Simulation summary

formula	symmetry	case	method	remark	result	measured
HfNi2As2(11-20) surface	P-3m1	3.9 Å film	LDA	-	average DOS within approximately ±0.2 eV of the Fermi level 0.754 states/eV per atom	-
TaVMo6	P4/mmm	neutral V-on-Mo antisite (site 1 of 3), 32-atom cell	BEEF-vdW	-	average DOS within approximately ±0.4 eV of the Fermi level 0.574 states/eV per atom	-
Au4Ag3Bi	Pmma	-	AM05	doubtful	average DOS within approximately ±0.4 eV of the Fermi level 0.275 states/eV per atom	-
Pt5Al	P4/mmm	(110) surface, 7.9 Å film	mBEEF	doubtful	average DOS within approximately ±0.2 eV of the Fermi level 0.914 states/eV per atom	-
Zr4CoPd	P4/mcc	-	PET-OMat-S (machine-learned potential)	-	G_H 17.10 GPa; VRH Young's modulus 48.87 GPa; C11 149.3 GPa; C12 125.2 GPa; C13 83.48 GPa; C33 154.8 GPa	-
Mn3Co5	Pmm2	-	MACE-MPA-0 (machine-learned potential)	-	bulk elastic modulus 177 GPa	-
Ba3MgFe2O9	P-3m1	Co_Fe defect, 1 in 6	PBEsol	-	cell spin magnetic moment 1 μB; largest atomic spin magnetic moment 2.092 μB	-
ScAu2AgGa2	P-3m1	-	r2SCAN	-	unit cell dimension a 4.456 Å; c-axis length 6.164 Å; mass density 10.75 g/cm^3; nearest-neighbor distance averaged over all atoms 2.707 Å; minimum interatomic distance 2.575 Å	-
YIr4Ge6(001) surface	I-42m	8.9 Å film	PBEsol	-	work function 4.81 eV	-
Mg2Ge3O8	P63mc	V_Mg^{0} defect (6-fold site), 26-atom cell, from the pure elements	PBEsol	-	E_f 9.35 eV	-
Cd4ZnSeTe4(100) surface	I-4m2	4.5 Å film	PBEsol	-	surface energy γ 0.25 J m⁻²	-
MgZn2SSe2	I-4m2	P_Se defect, 1 in 10	PBE0	doubtful	calculated widest DOS gap near the Fermi level E_F 1.975 eV	-
KHoS2	R-3m	-	PBEsol	not the ground state	net magnetic moment μ 1.00 μB/atom	-
Ga6AsP5	R3	-	HSE06	-	calculated bandgap energy 2.05 eV	-
IrSn	P-3m1	V substituting for Sn, 1 in 18	PBEsol	-	substitutional energy 0.68 eV	-
cubic Pu3Ga	-	-	LDA	not the ground state	atomic volume 20.7 Å3/atom	-
Y2MnAuC	P4/mmm	O_C defect, 1 in 6	r2SCAN	-	unit cell dimension a 4.943 Å; c-axis length 3.894 Å; average distance from the impurity site to the 2 nearest atoms 1.990 Å; volume change per atom -0.567 %	-
SiN2	Pa-3	Cl substituting for N, 1 in 16	HSE06	-	calculated widest DOS gap near the Fermi level E_F 4.181 eV; calculated gap between the highest occupied and lowest unoccupied levels 4.181 eV	-
Sc4AsTe4	C2/m	V_Sc^{0} defect (next to 2 As and 4 Te), 27-atom cell, from the pure elements	PET-MAD-S 1.6 (machine-learned potential)	-	E_f 2.82 eV	-
BeCd4Se4S	I-4	-	HSE06	-	calculated bandgap energy 2.08 eV	-
SbSe2	R-3m	2D slab, 1 layer	HSE06+D3(BJ)	-	average DOS within approximately ±0.2 eV of the Fermi level 0.586 states/eV per atom	-
Pt2Al3	P-3m1	-	r2SCAN	-	unit cell dimension a 4.207 Å; c-axis length 5.194 Å	a = 4.207, c = 5.173 Å (Ni2Al3 type, powder XRD with LaB6 standard)
RbSbTe2	R3m	Sb_i^{0} defect, 28-atom cell, from the pure elements	LDA	doubtful: it includes the strain energy of another functional's geometry	E_f 1.95 eV	-
HfZrCoNi(110) surface	Amm2	7.6 Å film	PET-OMat-S (machine-learned potential)	-	surface energy γ 1.63 J m⁻²	-
Pt3Au2	P-3m1	Cd_Au defect, 1 in 14	LDA	doubtful: it includes the strain energy of another functional's geometry	substitutional energy -0.98 eV	-
Zr3AlS	Cmcm	-	r²SCAN+SOC	-	average DOS within approximately ±0.4 eV of the Fermi level 0.638 states/eV per atom	-
Hf5Ir3	P63/mcm	Au substituting for Ir, 16.7% Au	MN12-L	-	average DOS within approximately ±0.4 eV of the Fermi level 0.827 states/eV per atom	-
FeNiSb6	C2/m	Sb_i^{0} defect, 32-atom cell, from the pure elements	PET-OMAD-S (machine-learned potential)	-	E_f 0.86 eV	-
CdZn2S3(100) surface	Imm2	9.7 Å film	Stillinger-Weber (force field)	-	surface energy γ 1.08 J m⁻²	-
Hf2NiAsP(10-10) surface	P63/mmc	6.5 Å film	r²SCAN+rVV10	doubtful: it includes the strain energy of another functional's geometry	surface energy γ 2.13 J m⁻²	-
Mg2SbAsTe4Br2	Cm	-	MACE-MPA-0 (machine-learned potential)	-	ΔE_f -0.65 eV per atom	-
half-Heusler ZrRuSb(110) surface	-	6.6 Å film	HISS	-	work function 3.88 eV	-